Calculated properties

DFT (r2SCAN) predicts that TaSnSe2 [P-6m2, #187] has a V/N of 23.7 Å3/atom.

hybrid DFT (HSE06) predicts that MgMnCo2 [P4/mmm, #123] (ε_biax = -2.25% in the (001) plane, all other strains zero) (remark: doubtful: it relaxed to a cell whose proportions differ from the given one's by over 8%) has a net spin moment of 1.88 Bohr magnetons per atom.

DFT (r2SCAN) predicts that ordered Hg0.25Mg0.75Te0.25Se0.75 [Amm2, #38] has an average distance from Se to its 4 nearest neighbors of 2.619 angstrom.

hybrid DFT (HSE06) gives FrAlS2 [C2/c, #15] a computed direct band gap of 4.179 eV.

Stillinger-Weber (force field) gives Hg2Zn4S5Se [R3m, #160] (ε_biax = -1% in the (0001) plane) a V/N of 21.7 Å3/atom.

DFT-LDA predicts that ordered LiBa0.75Sr0.25P [C2/m, #12] has a speed of sound (longitudinal, polycrystalline) of 4.909 km/s, a transverse sound velocity vt of the polycrystalline aggregate of 2.977 km/s and a Debye temperature derived from elastic moduli of 342.5 K.

DFT (PBEsol) predicts that Zr2WTi3 [R-3m] has a bulk modulus B of 128 GPa.

WC gives ZnIn2 [I4/mcm, #140] a lowest zone-center optical phonon frequency (negative if imaginary) of 53.93 1/cm.

DFT (PBEsol) gives W2Ru3Al3 [Amm2, #38] a N(E) within ~0.2 eV of EF of 0.439 states/eV per atom, a polycrystalline shear modulus in the Voigt-Reuss-Hill approximation of 93.69 GPa, a polycrystalline Young's modulus (Hill) of 248.4 GPa, a polycrystalline Poisson's ratio ν (Hill average) of 0.326, a speed of sound (longitudinal, polycrystalline) of 5.744 km/s and a transverse sound velocity vt of the polycrystalline aggregate of 2.922 km/s.

hybrid DFT (HSE06) predicts that LuHfN [P-6m2] has a lowest zone-center optical phonon frequency (negative if imaginary) of 56.62 1/cm.

DFT-LDA predicts that WCo [Pmma] (+1.5% biaxial strain in the (001) plane) (remark: without LO-TO splitting) has a highest-frequency Γ mode without LO–TO splitting of 271 1/cm.

DFT (r2SCAN) predicts that AlAsO4 [I41/amd] (remark: doubtful) has a hole effective mass (harmonic mean over directions) of 1.569 m_0.

DFT (r2SCAN) gives NbO [Pm-3m, #221] (ε_biax = +3% in the (110) plane, all other strains zero) a mean distance to the closest neighbouring atom of 2.141 angstrom, a minimum first-shell distance around O of 2.141 angstrom and a largest O–ligand distance in the first coordination shell of 2.172 angstrom.

rVV10 predicts that CuSe2O5 [C2/c, #15] (remark: not the ground state) has an E_form of -0.79 eV per atom.

DFT (PBEsol) gives TiVCu2Ge4 [P4mm] a lowest zone-center optical phonon frequency (negative if imaginary) of 99.43 1/cm, an e-ph resistivity at 300 K (I ∥ ab) of 27.00 μΩ cm, a phonon-limited resistivity along the c axis at 300 K of 67.36 μΩ cm, an e-ph coupling constant of 0.192 and an electron mean free path λ (300 K) of 10.50 nm.

r2SCAN-L predicts that LiAuP2 [C2/m] has a hole effective mass (harmonic mean over directions) of 0.305 m_0.

hybrid DFT (HSE06) gives Mg2PbZnSe4 [I-42m] a unit-cell edge length a of 6.221 angstrom, a cell parameter along the c axis of 11.73 angstrom, a mass per unit volume of 4.661 g cm⁻³, a mean distance to the closest neighbouring atom of 2.568 angstrom and an average distance from Mg to its 4 nearest neighbors of 2.600 angstrom.

PET-OMat-S (machine-learned potential) predicts that Ba4AsP11 [P1] has a V/N of 26.1 Å3/atom.

DFT (PBEsol) gives CsMgZn3As3 [Pmm2, #25] (cell parameters taken from CsCdZn3As3) (remark: without LO-TO splitting) a highest-frequency Γ mode without LO–TO splitting of 303 1/cm.

r2SCAN+SOC gives BaCaSbF [P4/nmm, #129] a hole effective mass (harmonic mean over directions) of 0.939 m_0.

r2SCAN+rVV10 gives ordered Pb2TeBr0.5Cl1.5 [Cm, #8] an average distance from Br to its 3 nearest neighbors of 3.047 angstrom and an average distance from Cl to its 3 nearest neighbors of 2.923 angstrom.

hybrid DFT (HSE06) predicts that KRb3Sr4Bi3As [I4mm, #107] has a V/N of 45.8 Å3/atom.

TASK gives ordered In0.4Al0.6As0.6P0.4 [Imm2, #44] (under 4 GPa) a computed bandgap of 2.09 eV.

hybrid DFT (HSE06) predicts that FeSi [Pm-3m] (+2% biaxial strain in the (001) plane) (remark: without LO-TO splitting) has a highest-frequency Γ mode without LO–TO splitting of 301 1/cm. Measurements on unstrained FeSi (cubic B20, P213) find a highest zone-centre phonon of 436 cm⁻¹ (Raman scattering).

MACE-MPA-0 (machine-learned potential) gives Co2AuSi2 [P4/mbm, #127] an elastic constant C44 of 20.20 GPa, a polycrystalline Poisson's ratio ν (Hill average) of 0.439, a speed of sound (longitudinal, polycrystalline) of 4.794 km/s, a transverse sound velocity vt of the polycrystalline aggregate of 1.581 km/s and a Debye temperature derived from elastic moduli of 231.6 K.

hybrid DFT (HSE06) predicts that Na3In2GaO6 [C2/m, #12] has a computed bandgap of 3.80 eV.

DFT (PBEsol) gives CaMo2O4 [I41/amd, #141] (+3.6% [100] uniaxial strain) a V/N of 11.6 Å3/atom.

BLYP predicts that IrCuZn4 [P4/mmm, #123] has a N(E) within ~0.2 eV of EF of 0.333 states/eV per atom.

hybrid DFT (HSE06) gives V5Pd [Cmmm] (at 4.5 GPa) (remark: without LO-TO splitting) a highest-frequency Γ mode without LO–TO splitting of 315 1/cm.

MACE-MPA-0 (machine-learned potential) predicts that Ti2NbC [C2/m, #12] has a V/N of 14.3 Å3/atom.

DFT (PBEsol) predicts that ScHfTaO6 [P42nm] (+3% uniaxial strain along [100]) (remark: without LO-TO splitting) has a highest-frequency Γ mode without LO–TO splitting of 811 1/cm.

DFT (PBEsol) gives thortveitite-type Y2Si2O7 (ε_biax = +1% in the (001) plane) a V/N of 13.1 Å3/atom. Measurements on unstrained Y2Si2O7 (C2/m) find a volume of 12.91 Å³/atom (100 K, diffraction).